Relaxed structures from a DFT study of Au on Sr's site in SrTiO3 (Pm-3m)

They can include metastable forms and reference structures, such as a clean host or a free molecule. Learned potentials proposed many of the starting structures, and made any amorphous part.

A periodic cell (AuO36Sr11Ti12, atomic moments summing to 0.9 μB), relaxed in r2SCAN:
60
Lattice="3.9067 7.8133 3.9067 3.9067 3.9067 -7.8133 -3.9067 7.8133 -3.9067" pbc="T T T"
O 1.58 11.741 -9.964
Ti 1.976 9.705 -9.705
O 1.975 13.589 -7.85
O 1.924 5.904 -7.82
O 1.908 9.883 -7.833
Sr -0.017 11.715 -7.84
Sr 3.912 11.731 -7.791
Sr 3.906 15.618 -7.802
Ti 2.014 5.832 -5.895
O -1.71 7.836 -5.91
O 1.747 7.845 -5.91
O 3.893 9.603 -5.929
Ti -1.96 9.726 -5.851
O -0.011 9.968 -5.87
O 5.602 11.742 -5.909
O -0.027 13.519 -5.949
Ti 1.962 13.674 -5.894
O 1.739 15.617 -5.889
O 2.071 3.918 -5.825
O 3.88 6.12 -5.803
Ti 1.929 9.759 -5.833
Ti 5.827 9.791 -5.83
O 2.108 11.735 -5.802
Ti 5.893 13.616 -5.819
O 3.867 13.86 -5.82
O 3.874 17.321 -5.831
Sr -0.012 11.706 -3.961
O -1.876 5.796 -3.913
O 1.865 5.913 -3.921
Sr 0.014 7.796 -3.911
Sr 3.872 7.824 -3.881
O 1.96 9.745 -3.91
O 5.707 9.729 -3.898
O -1.942 9.892 -3.935
Sr 3.942 11.697 -3.901
O 1.814 13.698 -3.906
Sr 3.907 15.621 -3.913
O 1.756 3.942 -1.997
Ti 1.969 5.842 -1.964
O -0.049 9.552 -1.988
Ti -1.955 9.807 -1.988
Ti 5.888 9.766 -1.961
O 1.69 11.747 -1.994
O 3.866 13.489 -2.021
Ti 2.006 13.645 -2.024
O -1.785 3.93 -1.918
O -0.033 6.075 -1.888
O 2.09 7.83 -1.914
Ti 1.953 9.755 -1.921
O 3.855 9.943 -1.909
O -1.754 11.742 -1.931
O -0.028 14.036 -1.751
Sr 0.019 3.873 -0.004
O 2.051 5.84 0.022
Sr 3.908 7.819 0.01
O 1.869 9.824 0.007
O 5.849 9.772 -0.012
Sr 3.931 11.691 0
Au 0.423 15.197 0.003
O 3.886 9.641 1.885
